## MgCdCoO3 [P3m1]
PBEsol results
crystal density: 5.220 g/cm³
mean nearest-neighbour distance: 2.006 angstrom
cell length a: 3.345 angstrom
lattice parameter c: 15.99 angstrom
mean bond length between the Co site and its 4 nearest neighbours: 1.961 angstrom

## In2SeS, sheet
r²SCAN results
remark: doubtful
CBM depth below vacuum: 4.42 eV

## PbPdCo2O4 [P2/m]
PET-MAD-S 1.6 (machine-learned potential) results
VRH shear modulus G: 70.68 GPa
Hill Young's modulus EH: 187.7 GPa

## ZrSiO4 [Cmmm]
HSE06@PBE results
calculated bandgap: 3.40 eV
lab value: ZrSiO4 (phase not stated): band gap 6.5 eV

## WZ AlAs, uniaxial ε_[11-20] = -3.6%, ε⊥ = 0
PBEsol results
static dielectric constant κ: 11.3
lab value: unstrained AlAs (zincblende, F-43m): static permittivity 10.1 (300 K)

## Ca2HfSnO6 [P4/mmm], at the lattice parameters of Sr2HfSnO6
HSE06@PBE results
calculated bandgap: 4.27 eV

## K5RbS6 [Amm2], -1.5% biaxial strain in the (100) plane
PET-MAD-S 1.6 (machine-learned potential) results
energy relative to the unstrained structure: 1.785 meV/atom
mean in-plane stress σ∥ (positive = tensile): -0.608 GPa

## In2GaAl4P7 [Imm2], -0.5% biaxial strain in the (001) plane
PBE results
cell length a: 3.957 angstrom
b lattice parameter: 27.72 angstrom
lattice parameter c: 5.662 angstrom
crystal density: 3.338 g/cm³
mean nearest-neighbour distance: 2.403 angstrom
shortest In–X distance (X in the first shell): 2.532 angstrom

## PbSe2O5 [P2_1/c]
mBJ results
calculated lowest direct band-gap energy E_dir: 3.916 eV

## ordered GaP0.5Sb0.5 [R3m], (0001) in-plane biaxial strain of -0.5%
PBE results
cell length a: 4.125 angstrom
lattice parameter c: 20.43 angstrom
crystal density: 4.833 g/cm³
mean nearest-neighbour distance: 2.460 angstrom
shortest P–X distance (X in the first shell): 2.379 angstrom
longest P bond length in the first coordination shell: 2.487 angstrom

## FeSe [P4/nmm]
revTPSS results
remark: doubtful
DOS near EF (about ±0.2 eV): 0.763 states/eV per atom
average Fermi velocity: 2.358 10⁵ m/s

## GeSi2N4 [I-42d]
PBEsol results
calculated bandgap: 2.97 eV

## ordered Ta0.25Nb0.75N [P3m1]
MACE-MPA-0 (machine-learned potential) results
softest optical mode frequency at q = 0 (negative if unstable): 60.78 cm^-1

## NiSi [P6_3/mmc]
r²SCAN results
DOS near EF (about ±0.2 eV): 0.403 states/eV per atom
average Fermi velocity: 7.575 10⁵ m/s

## Y2O2Se [P-3m1], uniaxial ε_[0001] = +2%, ε⊥ = 0
PBEsol results
mh* (harmonic average over directions): 0.593 m0
energy relative to the unstrained structure: 4.199 meV/atom
tension-positive uniaxial stress: 3.943 GPa

## delafossite CuAlO2 [R-3m], (0001) in-plane biaxial strain of +1.6%
r²SCAN results
volume: 10.2 Å³ per atom
lab value: unstrained CuAlO2 (R-3m): volume 10.04 Å³/atom (diffraction)